HSE06 run on SiC2O6 (C222) finished: calculated smallest direct gap = 8.833 eV
LDA run on zirconium diselenide (Pca2₁) finished: calculated smallest direct gap = 0.728 eV; vs lab value: ZrSe2 (P-3m1): smallest direct gap = 1.61 eV
PBE0@PBE run on MgCdZn2O4 (P3m1) finished: calculated smallest direct gap = 2.040 eV
PBE run on SnGeO₄ (Cmmm), +0.5% [100] uniaxial strain finished: calculated smallest direct gap = 0.599 eV
HSE06@PBE run on Cd₂SSe (Pm), [100] axis strained by -1.5%, remaining dimensions unchanged finished: calculated smallest direct gap = 1.641 eV
HSE06 run on copper zinc tin sulfide (I4̄) finished: calculated smallest direct gap = 1.346 eV
r2SCAN run on Mo₂S₃Se (P3m1), +0.5% [11̄00] uniaxial strain finished: calculated smallest direct gap = 1.406 eV
HSE06@PBE run on Al₂InN₃ (P3̄m1) finished: calculated smallest direct gap = 3.862 eV
PBEsol0 run on Sc₃InN₄ (P4̄3m), under biaxial strain of +1% in the (111) plane finished: calculated smallest direct gap = 3.951 eV
HSE03 run on Ba₂ZrTiO₆ (P4/mmm), under biaxial strain of +1.5% in the (001) plane finished: calculated smallest direct gap = 3.400 eV
GFN1-xTB (tight binding) run on 3C-silicon carbide finished: calculated smallest direct gap = 3.830 eV; vs lab value: smallest direct gap = 6.0 eV (cubic, 300 K)
HSE06@PBE run on 3C-aluminum nitride, under biaxial strain of +1.6% in the (110) plane finished: calculated smallest direct gap = 4.986 eV; vs lab value: AlN (F-43m): smallest direct gap = 5.93 eV (film, spectroscopic ellipsometry)